{"compound": "monoclinic Cs₂ThBr₂I₄", "space_group": "C2/m", "method": "r²SCAN", "V/N [Å³ per atom]": 46.5}
{"compound": "rhombohedral CaGeSe₂", "space_group": "R3̄m", "method": "GGA-PBEsol", "V/N [Å³ per atom]": 23.7}
{"compound": "IrRhPt10", "space_group": "I4/mmm", "system": "at 4.5 GPa", "method": "optB86b-vdW", "V/N [Å³ per atom]": 14.9}
{"compound": "Ta₂GaC MAX phase", "space_group": "P6₃/mmc", "system": "ε_biax = -2.4% in the (0001) plane", "method": "SevenNet-l3i5 (machine-learned potential)", "V/N [Å³ per atom]": 14.1}
{"compound": "orthorhombic ZrPd₂Al", "space_group": "Immm", "method": "GGA-PBEsol", "V/N [Å³ per atom]": 16.3}
{"compound": "8H-SiC", "space_group": "P6₃mc", "system": "-1.5% strain applied along the [11̄00] axis", "method": "PET-OMAD-S (machine-learned potential)", "V/N [Å³ per atom]": 10.2, "expt.": "unstrained SiC (8-layer polytype, P63mc): volume = 10.34 Å³/atom (diffraction)"}
{"compound": "cubic Ra₂ZrSnO₆", "space_group": "Fm3̄m", "system": "ε_biax = +2% in the (001) plane", "method": "PET-MAD-S 1.6 (machine-learned potential)", "V/N [Å³ per atom]": 15.7}
{"compound": "rhombohedral NiAg₂In₄", "space_group": "R3̄m", "method": "HSE06", "V/N [Å³ per atom]": 22.0}
{"compound": "zinc blende SiGe", "system": "+1.5% strain applied along the [110] axis", "method": "GGA-PBEsol", "V/N [Å³ per atom]": 21.4}
{"compound": "Ca4AsP11", "space_group": "P1", "method": "PET-OMat-S (machine-learned potential)", "V/N [Å³ per atom]": 22.7}
{"compound": "white tin (Sn)", "system": "ε_biax = +1% in the (110) plane", "method": "PET-OMAD-S (machine-learned potential)", "V/N [Å³ per atom]": 27.1, "expt.": "unstrained Sn (I41/amd): volume = 27.06 Å³/atom (298 K, diffraction)"}
{"compound": "CdGa4P4Se", "space_group": "R3m", "method": "GGA-PBEsol", "V/N [Å³ per atom]": 21.4}
{"compound": "hexagonal ZrRuC", "space_group": "P6̄2m", "method": "PET-OMAD-S (machine-learned potential)", "V/N [Å³ per atom]": 12.4}
{"compound": "Mn2CoIn", "space_group": "F-43m", "system": "-1.5% biaxial strain in the (111) plane", "method": "HISS", "remark": "not the ground state; doubtful", "V/N [Å³ per atom]": 17.2}
{"compound": "rhombohedral Zr₃CN", "space_group": "R32", "method": "GGA-PBEsol", "V/N [Å³ per atom]": 14.6}
{"compound": "trigonal WMoS₃Se", "space_group": "P3m1", "method": "PET-OMat-S+D3(BJ) (machine-learned potential)", "V/N [Å³ per atom]": 18.1}